Formula	Space group	System	lab value	Method	Remark	top zone-centre optical mode [cm-1]
CuPt-ordered InP₀.₅As₀.₅	-	-	-	GGA-PBE	without LO-TO splitting	289
Ti3Ta3Al2C4	P-3m1	-	-	PET-OMat-S (machine-learned potential)	without LO-TO splitting	644
1T-TiSe₂	-	-2% biaxial strain in the (0001) plane	-	rev-vdW-DF2	without LO-TO splitting	308
hexagonal ordered Sn₀.₅Ge₀.₅	P6₃mc	+2.4% biaxial strain in the (11-20) plane, other dimensions held	-	GFN1-xTB (tight binding)	without LO-TO splitting	223
trigonal Au₃Cu₅Sb₈	P-3m1	-	-	SevenNet-0 (machine-learned potential)	without LO-TO splitting	195
Na5AgTe3	P-62m	-	-	PET-OMat-S (machine-learned potential)	without LO-TO splitting	192
chalcopyrite AgGaSe₂	-	-3.6% biaxial strain in the (001) plane	unstrained AgGaSe2 (I-42d): highest zone-centre phonon 252 cm⁻¹ (by infrared spectroscopy)	CHGNet 0.3.0 (machine-learned potential)	without LO-TO splitting	196
trigonal Al₃AsSb₂	P3m1	-	-	GGA-PBEsol	without LO-TO splitting	354
rhombohedral KScO₂	R-3m	-1.5% uniaxial strain along [1-100]	-	LDA	without LO-TO splitting	546
Ta3Mo3N4	P4mm	-0.5% uniaxial strain along [110]	-	SevenNet-0 (machine-learned potential)	without LO-TO splitting	554
1T-HfSe₂	P-3m1	-	-	LDA	without LO-TO splitting	220
SnO2	P3221	-	SnO2 (rutile, P42/mnm): highest zone-centre phonon 782 cm⁻¹ (single crystal, B2g)	GGA-PBEsol	without LO-TO splitting	752